Calculated properties

[DFT-r2SCAN] tetragonal RhAg₂Ga (space group P4/mmm, tetragonal): mean atomic volume = 15.5 Å^3/atom
[PET-OMAD-S (machine-learned potential)] tetragonal bismuth oxyselenide (space group I4/mmm, tetragonal): mean atomic volume = 18.2 Å^3/atom; vs experiment: volume = 18.49 Å³/atom (diffraction)
[rev-vdW-DF2] cubic HfRu₂In (space group Fm3̄m, cubic): mean atomic volume = 16.8 Å^3/atom
[MACE-MPA-0 (machine-learned potential)] orthorhombic Mg₂Cd₂STe₃ (space group Pmm2, orthorhombic): mean atomic volume = 32.8 Å^3/atom
[SCAN+rVV10] monoclinic In₃GaP₂As₂ (space group Cm, monoclinic): mean atomic volume = 25.3 Å^3/atom
[DFT-HSE06] L12 CrPd₃ (remark: doubtful): mean atomic volume = 15.0 Å^3/atom
[OFR2] tetragonal Al₂CS (space group I4̄2d, tetragonal): mean atomic volume = 15.2 Å^3/atom
[DFT-HSE06] tetragonal BeZn₄S₅ (space group I4̄m2, tetragonal): mean atomic volume = 18.7 Å^3/atom
[DFT (LDA)] trigonal MgCu₂Se₂ (space group P3̄m1, trigonal): mean atomic volume = 16.9 Å^3/atom
[GFN1-xTB (tight binding)] monoclinic ordered Ge₀.₈Sn₀.₁Si₀.₁ (space group Cm, monoclinic): mean atomic volume = 24.7 Å^3/atom
[DFT-r2SCAN] hexagonal Ta₃AsP₂ (space group P6̄m2, hexagonal): mean atomic volume = 16.3 Å^3/atom
[PET-OMat-S (machine-learned potential)] rhombohedral Cd₂HgZnS₄ (space group R3m, rhombohedral), [11̄00] axis strained uniaxially by +1%: mean atomic volume = 24.9 Å^3/atom